Computed values

| Compound | Space group | measured | Method | Remark | Formation energy [eV/atom] |
|---|---|---|---|---|---|
| ScHfPtPd | F4̄3m, no. 216 | - | SevenNet-l3i5 (machine-learned potential) | - | -0.98 |
| W₂TaMo₃ | P4mm, no. 99 | - | GGA-PBEsol | - | -0.08 |
| BaZnAlSi2 | I-4m2 | - | DFT-LDA | doubtful: it includes the strain energy of another functional's geometry | -0.31 |
| CaIrP | P-6m2 | - | WC | - | -0.91 |
| KBaGaO3 | C2/m | - | HSE | - | -1.95 |
| Ag₆TeS₆ | R3̄m, no. 166 | - | WC | doubtful: it includes the strain energy of another functional's geometry | 0.04 |
| Mo3RuCN3 | Pm | - | optPBE-vdW | - | -0.21 |
| Sc₅AlN₆ | Cmmm, no. 65 | - | GGA-PBEsol | - | -1.88 |
| HfTaRh6 | P4/mmm | - | rev-vdW-DF2 | doubtful: it includes the strain energy of another functional's geometry | -0.67 |
| NaScMnCl₆ | P312, no. 149 | - | GGA-PBEsol | - | -1.75 |
| YHf₂N₃ | P3̄m1, no. 164 | - | DFT-LDA | - | -2.43 |
| monoclinic nickel diphosphide | C2/c, no. 15 | formation enthalpy = -0.4457 eV/atom (powder, thermochemical tables) | GGA-PBEsol | - | -0.43 |
| Cd₂Zn₄TeSSe₄ | P1, no. 1 | - | GGA-PBEsol | - | -0.60 |
| Hg3MgSSe3 | Pm | - | r²SCAN | - | -0.56 |
| ZnCd₃SeTe₃ | Pmm2, no. 25 | - | PET-MAD-S 1.6 (machine-learned potential) | - | -0.62 |
| Y₄InGa₃Se₂ | Pm, no. 6 | - | GGA-PBEsol | - | -1.15 |